First-principles data

1. Ga3NPSb in P3m1: hybrid DFT (HSE06) volume per atom 19.8 Å^3/atom
2. strontium dialuminate in C2/c, (001) in-plane biaxial strain of +2%: DFT-PBEsol volume per atom 13.4 Å^3/atom [measured: unstrained SrAl4O7 (C2/c): volume = 13.03 Å³/atom (diffraction)]
3. RbKCaH4 in I4mm: DFT-PBEsol volume per atom 19.8 Å^3/atom
4. KCuH2 in I-42d: rev-vdW-DF2 volume per atom 13.5 Å^3/atom